Computed values

Hg2SeS (P1) by r2SCAN+D3(BJ) => directionally averaged hole effective mass (harmonic mean) 1.017 mₑ, ω_max(Γ) of the simulation cell 335.7 cm⁻¹, alloy formation enthalpy from the P3221 parent compounds HgSe and HgS 5.504 meV atom⁻¹
Zr₄B₂SbS (P6̄m2) by SevenNet-0 (machine-learned potential) => arithmetic mean of the Voigt and Reuss shear moduli 46.36 GPa, VRH-averaged elastic modulus E 123.8 GPa, C11 178.0 GPa, C12 97.64 GPa, C13 98.72 GPa, C33 180.1 GPa
Ta₂Zr₂VN₅ (P6̄m2) by PBEsol (remark: without LO-TO splitting) => highest Γ-point phonon frequency 621 cm⁻¹
LaRhP (I41md), -0.8% uniaxial strain along [110] by optB88-vdW => average DOS within approximately ±0.2 eV of the Fermi level 0.556 states/eV per atom, strain-induced change in total energy 0.411 meV atom⁻¹, axial stress under uniaxial loading (tensile positive) -0.900 GPa
LiAg2AlF6 (Fm-3m) by HSE06 => length of lattice vector a 7.709 angstrom, density 5.272 g/cc, average nearest-neighbor distance 2.020 angstrom
RbNa2F3 (Immm) by PBEsol => V/N 16.1 Å³/atom
CaMg₃As₂N₆ (P1) by PBEsol => longitudinal sound speed in the polycrystalline material 7.483 km s⁻¹, aggregate shear-wave velocity VS 4.089 km s⁻¹, elastic Debye temperature θD 581.5 K
La₃LuS₆ (P3m1) by r2SCAN => density 5.064 g/cc, average nearest-neighbor distance 2.812 angstrom, length of lattice vector a 4.562 angstrom, unit-cell parameter c 14.26 angstrom, Lu-site bond length averaged over the 4 nearest neighbours 2.678 angstrom
SrHfPd₂Al (I4̄m2) by r2SCAN => density 7.724 g/cc, average nearest-neighbor distance 2.794 angstrom, length of lattice vector a 4.276 angstrom, unit-cell parameter c 11.90 angstrom, Hf-site bond length averaged over the 4 nearest neighbours 2.660 angstrom
BaPbCu4O6 (C2/m) by SCAN (remark: doubtful: it includes the strain energy of another functional's geometry) => formation enthalpy -1.16 eV/atom
BeZn4SSe4 (R3m) by HSE06 => formation enthalpy -0.87 eV/atom
Al₄CN₂O (I4̄2m), 6 GPa by DD-r2SCANH => calculated bandgap 3.75 eV
silver aluminium selenide (AgAlSe₂) (P3m1), -1% (0001) biaxial strain by r2SCAN => V/N 21.1 Å³/atom [measured: unstrained AgAlSe2 (I-42d): volume 23.83 Å³/atom (diffraction)]
Sr2SiO4 (I4/mmm) by AM05 => bulk elastic modulus 133 GPa
Sr₂TlGa₃P₄ (Cm) by HSE06 => average electron effective mass 0.11 mₑ
RbCdSbBr3Cl3 (P1), +0.8% uniaxial strain along [100] by PBEsol => V/N 34.6 Å³/atom
Ba₂AgAuSb₂ (Pc), +0.5% axial strain in the [100] direction by r2SCAN => V/N 31.8 Å³/atom
GeTiO3 (R-3) by PBEsol => bulk elastic modulus 39 GPa
MgInGaO₄ (R3m), -1% (0001) biaxial strain by rVV10 => calculated bandgap 2.09 eV
HfW2NbSi4 (Pmm2) by PBEsol => average DOS within approximately ±0.2 eV of the Fermi level 0.528 states/eV per atom
ScZrTaO₆ (P4₂nm), -1.2% (001) biaxial strain by HSE06 => calculated bandgap 5.02 eV
Ir2ZnGa (P4/mmm), on the lattice of Ir2ZnAl by r2SCAN => phonon-induced electrical resistivity parallel to the basal plane at room temperature 2.818 μΩ·cm, phonon contribution to the c-axis resistivity at room temperature 3.007 μΩ·cm, total EPC strength λ 0.120, 300 K electron mean free path 39.62 nm
BaPdAs₂ (Cmcm), fixed BaPdSb₂ cell by PBEsol => lowest optical-branch frequency at the BZ center (negative for an imaginary mode) -89.75 cm⁻¹
SnGe₃Se₄ (P3m1) by LDA => V/N 24.7 Å³/atom